Calculated properties

At the PBE level, the (0001) β-Si₃N₄ surface (7.3 Å thick layer) shows a CBM depth below vacuum of 3.91 eV. Measurements on Si3N4 (amorphous) find an electron affinity of 2.1 eV.
According to PBE, a 2D sheet of trigonal Pt₄O₄SeS₃ [#156] (number of layers: 2) (remark: doubtful) has a work function of 4.27 eV.
According to MACE-MPA-0 (machine-learned potential), monoclinic InSn₂ [#4] has a V/N of 28.1 Å3/atom.
At the PBEsol level, monoclinic ordered Ge₀.₈Si₀.₂ [#12] shows a formation energy from the elements of 0.01 eV/atom.
At the SevenNet-l3i5 (machine-learned potential) level, a neutral Zn vacancy defect (VZn) in trigonal ZnSiN₂ [#156] ((0001) biaxial strain ε = -0.75% (indexed on the ordered crystal's axes), 36 atoms per cell, elemental reference states) shows a ΔEf of 2.95 eV.
According to PBE+D3(BJ), Se-site Bi (BiSe) (site 3 of 3) in monoclinic ordered SnS₁.₂₅Se₀.₇₅ [#6] (1 out of 6) (remark: doubtful) has a substitutional energy of 1.23 eV.
At the rev-vdW-DF2 level, monoclinic Hf₂TaNbWC₅ [#8] shows a V/N of 11.3 Å3/atom.
At the PBE+D4 level, As-site Sb (SbAs) (site 5 of 6) in monoclinic Ga₅Al₂PAs₆ [#8] (1 out of 18) (remark: doubtful: it includes the strain energy of another functional's geometry) shows a substitutional energy of 0.64 eV.
According to MACE-MPA-0 (machine-learned potential), weberite-type La₃TaO₇ has a V/N of 15.2 Å3/atom.
According to HSE06@PBE, the (100) tetragonal TlGaTe₂ surface [#140] (4.2 Å thick layer) has a calculated band-gap energy of 1.29 eV. As measured, bulk TlGaTe2 (I4/mcm) has a band gap of 0.84 eV (thermal gap from electrical transport).
According to PBEsol, Zn-site Ga (GaZn) (site 3 of 4) in orthorhombic ordered Mg₀.₁₂₅Zn₀.₈₇₅O [#38] (1 out of 14) has a substitutional energy of -0.36 eV.
According to PBEsol, Y4AsPSe3 [P-6m2] has an arithmetic mean of the Voigt and Reuss shear moduli of 15.08 GPa, an E_VRH of 41.71 GPa, a stiffness matrix element C11 of 93.87 GPa, a stiffness matrix element C12 of 52.81 GPa, a stiffness matrix element C13 of 33.78 GPa and a stiffness matrix element C33 of 107.3 GPa.